Computed values

U3Fe2Ge7 (Cmmm); DFT-r2SCAN; largest atomic moment: 2.50 μB; magnetisation: 0.24 T; size of the spin polarisation at Fermi level: 55 %; vs experimental value: net moment = 0.275 μB/atom (at 2 K, by magnetisation measurements, on a single crystal)
Mn2TaSe6 (C2/m); r2SCAN+rVV10; largest atomic moment: 3.51 μB; magnetisation: 0.40 T; size of the spin polarisation at Fermi level: 77 %; lead of parallel spins over the best other order: 20 meV per magnetic atom
Nb₂Cu₃Ga (P6₃/mmc); DFT-r2SCAN (remark: the magnetic order is undecided); largest atomic moment: 0.52 μB; magnetisation: 0.18 T; size of the spin polarisation at Fermi level: 49 %; lead of parallel spins over the best other order: 3 meV per magnetic atom
Ba₃NiRuIrO₉ (P-3m1); DFT-r2SCAN; largest atomic moment: 1.72 μB; magnetisation: 0.06 T; size of the spin polarisation at Fermi level: 100 %; lead of parallel spins over the best other order: -12 meV per magnetic atom
Mn2Ni5Ge (P4/mmm); DFT-r2SCAN; largest atomic moment: 3.60 μB; magnetisation: 0.04 T; size of the spin polarisation at Fermi level: 16 %; lead of parallel spins over the best other order: -156 meV per magnetic atom
La₄Co₃FeO₁₂ (P-1); DFT-r2SCAN; largest atomic moment: 3.73 μB; magnetisation: 0.00 T; lead of parallel spins over the best other order: -9 meV per magnetic atom
Ti₂Ni₂₁B₆ (Fm-3m); DFT-r2SCAN (remark: the magnetic order is undecided); largest atomic moment: 0.21 μB; magnetisation: 0.03 T; size of the spin polarisation at Fermi level: 8 %; lead of parallel spins over the best other order: 2 meV per magnetic atom
ZrMn₄Al₈ (I4/mmm); DFT-r2SCAN; largest atomic moment: 2.66 μB; magnetisation: 0.58 T; size of the spin polarisation at Fermi level: 42 %; lead of parallel spins over the best other order: 10 meV per magnetic atom
Pt3Au2 (R-3m); DFT-r2SCAN (remark: the magnetic order is undecided); largest atomic moment: 0.40 μB; magnetisation: 0.00 T; size of the spin polarisation at Fermi level: 0.00 %; lead of parallel spins over the best other order: -2 meV per magnetic atom
CoZr₁₅O₃₂ (P1); DFT-r2SCAN; largest atomic moment: 3.01 μB; magnetisation: 0.00 T; lead of parallel spins over the best other order: -2 meV per magnetic atom
CrAl₆ (Cmcm); revTPSS (remark: the magnetic order is undecided); largest atomic moment: 0.55 μB; magnetisation: 0.06 T; size of the spin polarisation at Fermi level: 46 %; lead of parallel spins over the best other order: 8 meV per magnetic atom
Fe₄CoSiB₂ (I4/mcm); DFT-r2SCAN; largest atomic moment: 2.27 μB; magnetisation: 1.52 T; size of the spin polarisation at Fermi level: 54 %; lead of parallel spins over the best other order: 24 meV per magnetic atom; vs experimental value: Fe4CoSiB2 (alloy, tetragonal Cr5B3 type, I4/mcm): saturation moment per atom = 0.905 μB (5 K, SQUID magnetometry)